orthorhombic La₃GaTe₂ in No. 70
functional: Boltzmann equation in r2SCAN
wave-like tunneling fraction of the lattice thermal conductivity at 300 K from the Boltzmann transport equation with r2SCAN: 6.98 %
average frequency-normalised phonon linewidth at 300 K (Boltzmann transport, r2SCAN): 0.54 %

MgBeSn2As4 in I-4
functional: Boltzmann equation in r2SCAN+rVV10
wave-like tunneling fraction of the lattice thermal conductivity at 300 K from the Boltzmann transport equation with r2SCAN: 0.00 %
max/min LTC anisotropy at 300 K (DFT-r2SCAN + BTE): 1.10
smallest eigenvalue of the κL tensor at 300 K (r2SCAN-BTE): 14.95 W/mK
average frequency-normalised phonon linewidth at 300 K (Boltzmann transport, r2SCAN): 0.60 %
directionally averaged lattice thermal conductivity κL at 300 K from the r2SCAN phonon BTE: 15.96 W/mK
r²SCAN+rVV10 κl,avg at T = 300 K and grain size d = 20 nm: 2.73 W/mK

layered hexagonal MgMoN₂
functional: Boltzmann equation in r2SCAN
wave-like tunneling fraction of the lattice thermal conductivity at 300 K from the Boltzmann transport equation with r2SCAN: 0.25 %
lattice thermal conductivity anisotropy κ_max/κ_min at 300 K (r2SCAN): 2.2
r2SCAN phonon thermal conductivity κph in the direction of poorest heat conduction at 300 K: 30.53 W/mK
mean relative phonon linewidth at 300 K (r2SCAN): 0.4 %
directionally averaged lattice thermal conductivity κL at 300 K from the r2SCAN phonon BTE: 55.02 W/mK

orthorhombic Ca₃Ge₂O₇ in No. 36
functional: Boltzmann equation in r2SCAN
wave-like tunneling fraction of the lattice thermal conductivity at 300 K from the Boltzmann transport equation with r2SCAN: 18.43 %
max/min LTC anisotropy at 300 K (DFT-r2SCAN + BTE): 1.18
smallest eigenvalue of the κL tensor at 300 K (r2SCAN-BTE): 4.46 W/mK
average frequency-normalised phonon linewidth at 300 K (Boltzmann transport, r2SCAN): 2.70 %
average lattice thermal conductivity at 300 K (r2SCAN): 4.91 W/mK

rhombohedral RbBiS₂ in No. 166
functional: Boltzmann equation in r2SCAN+rVV10
wave-like tunneling fraction of the lattice thermal conductivity at 300 K from the Boltzmann transport equation with r2SCAN: 11.39 %
max/min LTC anisotropy at 300 K (DFT-r2SCAN + BTE): 1.31
smallest eigenvalue of the κL tensor at 300 K (r2SCAN-BTE): 1.38 W/mK
average frequency-normalised phonon linewidth at 300 K (Boltzmann transport, r2SCAN): 7.69 %
directionally averaged lattice thermal conductivity κL at 300 K from the r2SCAN phonon BTE: 1.67 W/mK

chalcopyrite silver aluminum diselenide
functional: Boltzmann equation in r2SCAN+rVV10
wave-like tunneling fraction of the lattice thermal conductivity at 300 K from the Boltzmann transport equation with r2SCAN: 19.10 %
max/min LTC anisotropy at 300 K (DFT-r2SCAN + BTE): 1.25
smallest eigenvalue of the κL tensor at 300 K (r2SCAN-BTE): 0.61 W/mK
average frequency-normalised phonon linewidth at 300 K (Boltzmann transport, r2SCAN): 4.81 %
direction-averaged lattice thermal conductivity κL at 300 K from dispersion-corrected r2SCAN: 0.711 W/mK

orthorhombic GeAsSe in No. 52
functional: Boltzmann equation in r2SCAN+rVV10
wave-like tunneling fraction of the lattice thermal conductivity at 300 K from the Boltzmann transport equation with r2SCAN: 3.00 %
max/min LTC anisotropy at 300 K (DFT-r2SCAN + BTE): 6.57
smallest eigenvalue of the κL tensor at 300 K (r2SCAN-BTE): 0.80 W/mK
average frequency-normalised phonon linewidth at 300 K (Boltzmann transport, r2SCAN): 0.80 %
directionally averaged lattice thermal conductivity κL at 300 K from the r2SCAN phonon BTE: 3.62 W/mK

orthorhombic CsCuO₂ in No. 63
functional: Boltzmann equation in r2SCAN
wave-like tunneling fraction of the lattice thermal conductivity at 300 K from the Boltzmann transport equation with r2SCAN: 5.67 %
max/min LTC anisotropy at 300 K (DFT-r2SCAN + BTE): 11.16
r2SCAN phonon thermal conductivity κph in the direction of poorest heat conduction at 300 K: 1.04 W/mK
average frequency-normalised phonon linewidth at 300 K (Boltzmann transport, r2SCAN): 4.15 %
directionally averaged lattice thermal conductivity κL at 300 K from the r2SCAN phonon BTE: 4.62 W/mK

wurtsalt ZnZrN2 in P3m1
functional: Boltzmann equation in r2SCAN
wave-like tunneling fraction of the lattice thermal conductivity at 300 K from the Boltzmann transport equation with r2SCAN: 3.00 %
max/min LTC anisotropy at 300 K (DFT-r2SCAN + BTE): 1.11
smallest eigenvalue of the κL tensor at 300 K (r2SCAN-BTE): 7.46 W/mK
average frequency-normalised phonon linewidth at 300 K (Boltzmann transport, r2SCAN): 3.40 %
average lattice thermal conductivity at 300 K (r2SCAN): 8.02 W/mK

Cu2Ga2Te3S in C2
functional: Boltzmann equation in r2SCAN
wave-like tunneling fraction of the lattice thermal conductivity at 300 K from the Boltzmann transport equation with r2SCAN: 0.93 %
max/min LTC anisotropy at 300 K (DFT-r2SCAN + BTE): 1.09
smallest eigenvalue of the κL tensor at 300 K (r2SCAN-BTE): 6.93 W/mK
average frequency-normalised phonon linewidth at 300 K (Boltzmann transport, r2SCAN): 1.51 %
average lattice thermal conductivity at 300 K (r2SCAN): 7.16 W/mK

rhombohedral In₂SbP in No. 160
functional: Boltzmann equation in r2SCAN
wave-like tunneling fraction of the lattice thermal conductivity at 300 K from the Boltzmann transport equation with r2SCAN: 0.33 %
average frequency-normalised phonon linewidth at 300 K (Boltzmann transport, r2SCAN): 0.85 %

hexagonal Sc₂O₂Se in No. 194
functional: Boltzmann equation in r2SCAN
wave-like tunneling fraction of the lattice thermal conductivity at 300 K from the Boltzmann transport equation with r2SCAN: 1.77 %
max/min LTC anisotropy at 300 K (DFT-r2SCAN + BTE): 1.06
smallest eigenvalue of the κL tensor at 300 K (r2SCAN-BTE): 12.74 W/mK
mean relative phonon linewidth at 300 K (r2SCAN): 1.3 %
directionally averaged lattice thermal conductivity κL at 300 K from the r2SCAN phonon BTE: 13.23 W/mK

cubic Cu₆MnTaSe₈ in No. 216
functional: Boltzmann equation in r2SCAN
wave-like tunneling fraction of the lattice thermal conductivity at 300 K from the Boltzmann transport equation with r2SCAN: 2.12 %
mean relative phonon linewidth at 300 K (r2SCAN): 2.9 %

triclinic SrY₂Si₃O₁₀ in No. 2
functional: Boltzmann equation in r2SCAN
wave-like tunneling fraction of the lattice thermal conductivity at 300 K from the Boltzmann transport equation with r2SCAN: 14.03 %
max/min LTC anisotropy at 300 K (DFT-r2SCAN + BTE): 1.28
r2SCAN phonon thermal conductivity κph in the direction of poorest heat conduction at 300 K: 2.73 W/mK
average frequency-normalised phonon linewidth at 300 K (Boltzmann transport, r2SCAN): 1.86 %
directionally averaged lattice thermal conductivity κL at 300 K from the r2SCAN phonon BTE: 3.05 W/mK

InAlN2 in Pna21
functional: Boltzmann equation in r2SCAN
wave-like tunneling fraction of the lattice thermal conductivity at 300 K from the Boltzmann transport equation with r2SCAN: 0.20 %
max/min LTC anisotropy at 300 K (DFT-r2SCAN + BTE): 1.08
smallest eigenvalue of the κL tensor at 300 K (r2SCAN-BTE): 49.74 W/mK
average frequency-normalised phonon linewidth at 300 K (Boltzmann transport, r2SCAN): 0.41 %
average lattice thermal conductivity at 300 K (r2SCAN): 52.1 W/mK

dreyerite (bismuth orthovanadate)
functional: Boltzmann equation in r2SCAN
wave-like tunneling fraction of the lattice thermal conductivity at 300 K from the Boltzmann transport equation with r2SCAN: 23.00 %
max/min LTC anisotropy at 300 K (DFT-r2SCAN + BTE): 1.56
smallest eigenvalue of the κL tensor at 300 K (r2SCAN-BTE): 1.60 W/mK
average frequency-normalised phonon linewidth at 300 K (Boltzmann transport, r2SCAN): 6.50 %
average lattice thermal conductivity at 300 K (r2SCAN): 1.9 W/mK
measured: BiVO4 (C2/c): thermal conductivity = 1.74 W/(m K) (polycrystal, 96% dense, 295 K, laser flash diffusivity with DSC heat capacity)

triclinic Mg₄TiN₄ in No. 2
functional: Boltzmann equation in r2SCAN
wave-like tunneling fraction of the lattice thermal conductivity at 300 K from the Boltzmann transport equation with r2SCAN: 4.65 %
max/min LTC anisotropy at 300 K (DFT-r2SCAN + BTE): 1.23
smallest eigenvalue of the κL tensor at 300 K (r2SCAN-BTE): 11.86 W/mK
average frequency-normalised phonon linewidth at 300 K (Boltzmann transport, r2SCAN): 1.14 %
directionally averaged lattice thermal conductivity κL at 300 K from the r2SCAN phonon BTE: 12.94 W/mK

BaLa2O4 in Fd-3m
functional: Boltzmann equation in r2SCAN
wave-like tunneling fraction of the lattice thermal conductivity at 300 K from the Boltzmann transport equation with r2SCAN: 5.73 %
max/min LTC anisotropy at 300 K (DFT-r2SCAN + BTE): 1.00
smallest eigenvalue of the κL tensor at 300 K (r2SCAN-BTE): 7.05 W/mK
average frequency-normalised phonon linewidth at 300 K (Boltzmann transport, r2SCAN): 2.87 %
directionally averaged lattice thermal conductivity κL at 300 K from the r2SCAN phonon BTE: 7.05 W/mK

Na3AlF6 in P21/c
functional: Boltzmann equation in r2SCAN
wave-like tunneling fraction of the lattice thermal conductivity at 300 K from the Boltzmann transport equation with r2SCAN: 39.21 %
lattice thermal conductivity anisotropy κ_max/κ_min at 300 K (r2SCAN): 1.1
r2SCAN phonon thermal conductivity κph in the direction of poorest heat conduction at 300 K: 1.40 W/mK
mean relative phonon linewidth at 300 K (r2SCAN): 7.4 %
directionally averaged lattice thermal conductivity κL at 300 K from the r2SCAN phonon BTE: 1.48 W/mK

trigonal Bi₂Mg₄O₉ in No. 165
functional: Boltzmann equation in r2SCAN
wave-like tunneling fraction of the lattice thermal conductivity at 300 K from the Boltzmann transport equation with r2SCAN: 4.83 %
max/min LTC anisotropy at 300 K (DFT-r2SCAN + BTE): 1.21
smallest eigenvalue of the κL tensor at 300 K (r2SCAN-BTE): 7.49 W/mK
average frequency-normalised phonon linewidth at 300 K (Boltzmann transport, r2SCAN): 1.33 %
average lattice thermal conductivity at 300 K (r2SCAN): 8.02 W/mK

trigonal Mg₄As₂O₉ in No. 165
functional: Boltzmann equation in r2SCAN
wave-like tunneling fraction of the lattice thermal conductivity at 300 K from the Boltzmann transport equation with r2SCAN: 6.53 %
max/min LTC anisotropy at 300 K (DFT-r2SCAN + BTE): 1.04
smallest eigenvalue of the κL tensor at 300 K (r2SCAN-BTE): 10.43 W/mK
average frequency-normalised phonon linewidth at 300 K (Boltzmann transport, r2SCAN): 1.40 %
directionally averaged lattice thermal conductivity κL at 300 K from the r2SCAN phonon BTE: 10.69 W/mK
direction-averaged κL (r2SCAN, 300 K, 20 nm grains): 4.02 W/mK

tetragonal Cd₄BeS₅ in No. 82
functional: Boltzmann equation in r2SCAN+rVV10
wave-like tunneling fraction of the lattice thermal conductivity at 300 K from the Boltzmann transport equation with r2SCAN: 1.77 %
max/min LTC anisotropy at 300 K (DFT-r2SCAN + BTE): 1.27
smallest eigenvalue of the κL tensor at 300 K (r2SCAN-BTE): 4.63 W/mK
average frequency-normalised phonon linewidth at 300 K (Boltzmann transport, r2SCAN): 1.26 %
directionally averaged lattice thermal conductivity κL at 300 K from the r2SCAN phonon BTE: 5.47 W/mK

tetragonal MgMnTe₂ in No. 115
functional: Boltzmann equation in r2SCAN
wave-like tunneling fraction of the lattice thermal conductivity at 300 K from the Boltzmann transport equation with r2SCAN: 0.40 %
average frequency-normalised phonon linewidth at 300 K (Boltzmann transport, r2SCAN): 1.00 %

Cu2MgSiSe4 in Pmn21
functional: Boltzmann equation in r2SCAN
wave-like tunneling fraction of the lattice thermal conductivity at 300 K from the Boltzmann transport equation with r2SCAN: 3.63 %
max/min LTC anisotropy at 300 K (DFT-r2SCAN + BTE): 1.21
r2SCAN phonon thermal conductivity κph in the direction of poorest heat conduction at 300 K: 3.08 W/mK
average frequency-normalised phonon linewidth at 300 K (Boltzmann transport, r2SCAN): 2.35 %
directionally averaged lattice thermal conductivity κL at 300 K from the r2SCAN phonon BTE: 3.52 W/mK

Sr2SF2 in P-3m1
functional: Boltzmann equation in r2SCAN
wave-like tunneling fraction of the lattice thermal conductivity at 300 K from the Boltzmann transport equation with r2SCAN: 2.74 %
lattice thermal conductivity anisotropy κ_max/κ_min at 300 K (r2SCAN): 1.13
r2SCAN phonon thermal conductivity κph in the direction of poorest heat conduction at 300 K: 5.48 W/mK
mean relative phonon linewidth at 300 K (r2SCAN): 2.1 %
directionally averaged lattice thermal conductivity κL at 300 K from the r2SCAN phonon BTE: 5.72 W/mK

monoclinic BiSbTe₃ in No. 10
functional: Boltzmann equation in r2SCAN+rVV10
wave-like tunneling fraction of the lattice thermal conductivity at 300 K from the Boltzmann transport equation with r2SCAN: 10.00 %
max/min LTC anisotropy at 300 K (DFT-r2SCAN + BTE): 3.59
smallest eigenvalue of the κL tensor at 300 K (r2SCAN-BTE): 0.52 W/mK
average frequency-normalised phonon linewidth at 300 K (Boltzmann transport, r2SCAN): 2.90 %
directionally averaged lattice thermal conductivity κL at 300 K from the r2SCAN phonon BTE: 1.39 W/mK
measured: BiSbTe3 (R-3m): thermal conductivity = 1 W/(m K) (lattice part, p-type)

orthorhombic Sr₂HfO₄ in No. 55
functional: Boltzmann equation in r2SCAN
wave-like tunneling fraction of the lattice thermal conductivity at 300 K from the Boltzmann transport equation with r2SCAN: 5.01 %
max/min LTC anisotropy at 300 K (DFT-r2SCAN + BTE): 2.01
r2SCAN phonon thermal conductivity κph in the direction of poorest heat conduction at 300 K: 5.22 W/mK
average frequency-normalised phonon linewidth at 300 K (Boltzmann transport, r2SCAN): 2.69 %
directionally averaged lattice thermal conductivity κL at 300 K from the r2SCAN phonon BTE: 7.05 W/mK

tetragonal BeCdPb₂As₄ in No. 121
functional: Boltzmann equation in r2SCAN+rVV10
wave-like tunneling fraction of the lattice thermal conductivity at 300 K from the Boltzmann transport equation with r2SCAN: 0.69 %
mode-averaged phonon linewidth normalized by frequency at 300 K in r2SCAN with van der Waals corrections: 0.9 %

orthorhombic Rb₃SbSe₄ in No. 62
functional: Boltzmann equation in r2SCAN+rVV10
wave-like tunneling fraction of the lattice thermal conductivity at 300 K from the Boltzmann transport equation with r2SCAN: 40.21 %
max/min LTC anisotropy at 300 K (DFT-r2SCAN + BTE): 1.28
smallest eigenvalue of the κL tensor at 300 K (r2SCAN-BTE): 0.29 W/mK
average frequency-normalised phonon linewidth at 300 K (Boltzmann transport, r2SCAN): 5.39 %
direction-averaged lattice thermal conductivity κL at 300 K from dispersion-corrected r2SCAN: 0.342 W/mK

MgTe in F-43m
functional: Boltzmann equation in r2SCAN
wave-like tunneling fraction of the lattice thermal conductivity at 300 K from the Boltzmann transport equation with r2SCAN: 0.64 %
max/min LTC anisotropy at 300 K (DFT-r2SCAN + BTE): 1.00
smallest eigenvalue of the κL tensor at 300 K (r2SCAN-BTE): 18.13 W/mK
average frequency-normalised phonon linewidth at 300 K (Boltzmann transport, r2SCAN): 0.78 %
average lattice thermal conductivity at 300 K (r2SCAN): 18.1 W/mK

tetragonal CuZn₂GaTe₄ in No. 121
functional: Boltzmann equation in r2SCAN
wave-like tunneling fraction of the lattice thermal conductivity at 300 K from the Boltzmann transport equation with r2SCAN: 1.08 %
max/min LTC anisotropy at 300 K (DFT-r2SCAN + BTE): 1.01
smallest eigenvalue of the κL tensor at 300 K (r2SCAN-BTE): 12.10 W/mK
average frequency-normalised phonon linewidth at 300 K (Boltzmann transport, r2SCAN): 1.00 %
directionally averaged lattice thermal conductivity κL at 300 K from the r2SCAN phonon BTE: 12.17 W/mK

orthorhombic BaSbO₂Cl in No. 63
functional: Boltzmann equation in r2SCAN
wave-like tunneling fraction of the lattice thermal conductivity at 300 K from the Boltzmann transport equation with r2SCAN: 3.57 %
max/min LTC anisotropy at 300 K (DFT-r2SCAN + BTE): 4.06
smallest eigenvalue of the κL tensor at 300 K (r2SCAN-BTE): 1.80 W/mK
average frequency-normalised phonon linewidth at 300 K (Boltzmann transport, r2SCAN): 2.36 %
average lattice thermal conductivity at 300 K (r2SCAN): 4.04 W/mK